* VMoSi$_4$ (space group Cmme): GGA-PBEsol V/N 12.9 Å³/atom
* IrPdCuGa (space group F-43m), Li substituting for Ga, 1 in 8: GGA-PBEsol average DOS within approximately ±0.4 eV of the Fermi level 0.573 states/eV per atom
* Heusler MnCo$_2$Si (space group Fm$\bar{3}$m), ruthenium incorporated on the cobalt sublattice ($\mathrm{Ru_{Co}}$), 1 out of 16: AM05 average DOS within approximately ±0.4 eV of the Fermi level 0.447 states/eV per atom, DOS spin polarization near E$_F$ 54.99 %, net magnetic moment of the simulation cell (spin only) 38.98 Bohr magnetons, maximum local spin moment 2.973 Bohr magnetons
* MgZn3Te4 (space group P3m1), (11-20) surface, 4.3 Å film: DFT-LDA VBM depth below vacuum 5.96 eV
* ZnAl5 (space group P2/m): r²SCAN reflectance (589 nm) 87.06 %, index of refraction at 589 nm 1.855, extinction coefficient at 589 nm 7.013, index of refraction at 193 nm 0.116, extinction coefficient at 193 nm 2.336
* Fe$_4$CoPt$_2$Ni (space group P4mm): PBEsol+DMFT long-time d-shell moment in the paramagnet (maximum over sites) 2.679 Bohr magnetons, instantaneous d-shell moment (maximum over sites) 2.872 Bohr magnetons
* lanthanum diselenide(100) surface (space group Immm), d$_{slab}$ = 4.3 Å: GW (G₀W₀@r2SCAN) computed E$_g$ 3.95 eV; vs observed: LaSe2 (P21/c): band gap = 1.06 eV (film, optical transmission)
* Ta3B4 (space group Immm), Fe substituting for Ta (7-fold site), 1 in 15: SevenNet-0 (machine-learned potential) substitutional energy 1.71 eV
* MgCdAgCu (space group F222): MS0 average DOS within approximately ±0.4 eV of the Fermi level 0.268 states/eV per atom
* YSc$_2$N$_3$ (space group P$\bar{3}$m1), neutral nitrogen-site vacancy ($\mathrm{V_{N}}$) (next to 6 Sc), 24-atom supercell, elemental reference states: PET-MAD-S 1.6 (machine-learned potential) defect formation energy 4.35 eV
* La$_5$AgZn$_4$ (space group P4/mmm): PET-OMat-S (machine-learned potential) bulk modulus B 44 GPa
* HfPtGe (space group Pnma), neutral Hf-on-Pt antisite, 24-atom cell: r²SCAN mean radial shift ⟨Δr⟩ of the defect's first neighbours (negative if inward) 0.022 angstrom, maximum atomic displacement in the host lattice 0.122 angstrom
* TiPd$_6$In (space group P4/mmm), neutral palladium-site vacancy ($\mathrm{V_{Pd}}$) (next to 2 In, 8 Pd and 2 Ti), 32-atom supercell, elemental reference states: r²SCAN defect formation energy 1.69 eV
* beta-tin telluride(11$\bar{2}$0) surface, d$_{slab}$ = 13.3 Å: GGA-PBEsol electron affinity (EA) 4.12 eV; vs observed: SnTe (cubic, Fm-3m): electron affinity = 4.5 eV (298 K)
* Cs$_2$Rb$_2$ZnBi$_2$ (space group R$\bar{3}$m): GGA-PBEsol V/N 51.0 Å³/atom
* RhPt$_4$(110) surface (space group I4/m), d$_{slab}$ = 13.1 Å: SOGGA (remark: doubtful: it includes the strain energy of another functional's geometry) surface energy 2.63 J m⁻²
* Zn4SSe2Te (space group R3m), (11-20) surface, 6.0 Å film: GGA-PBEsol electron affinity (EA) 3.73 eV
* MgZnS$_2$(11$\bar{2}$0) surface (space group P3m1), d$_{slab}$ = 3.9 Å: mBEEF electron affinity (EA) 2.98 eV
* LaYCu$_4$Si$_4$ (space group Cmmm): HSE12s average DOS within approximately ±0.4 eV of the Fermi level 0.203 states/eV per atom, polycrystalline shear modulus in the Voigt-Reuss-Hill approximation 77.83 GPa, Young's modulus (Voigt–Reuss–Hill average) 188.6 GPa, maximum zone-centre phonon frequency ω$_{max}$ of the modelled cell 431.9 cm^-1, Poisson's ratio (Voigt–Reuss–Hill average) 0.212, longitudinal wave velocity of the polycrystalline aggregate 5.976 km/s
* LaAg$_3$Zn$_2$ (space group P6/mmm), neutral antisite lanthanum on the silver sublattice ($\mathrm{La_{Ag}}$), 36-atom simulation cell: GGA-PBEsol average DOS within approximately ±0.4 eV of the Fermi level 0.532 states/eV per atom
* Ir2Co2PtAl5 (space group P-1), Ga substituting for Al (next to 6 Al, 3 Co, 4 Ir and 1 Pt), 1 in 15: r²SCAN substitutional energy 1.00 eV
* Hf3Cu6Ga5 (space group C2/m), neutral Hf vacancy (17-fold site), 28-atom cell: r²SCAN mean radial shift ⟨Δr⟩ of the defect's first neighbours (negative if inward) -0.006 angstrom, maximum atomic displacement in the host lattice 0.131 angstrom
* Fr$_2$AsCl$_5$ (space group I4mm), neutral chlorine-site vacancy ($\mathrm{V_{Cl}}$) (site 1 of 2), 32-atom supercell, elemental reference states: HSE (remark: doubtful: it includes the strain energy of another functional's geometry) defect formation energy 1.85 eV
* Ba2HfS2Se2 (space group I4/mmm), (001) surface, 16.2 Å film: TASK electron affinity (EA) 3.30 eV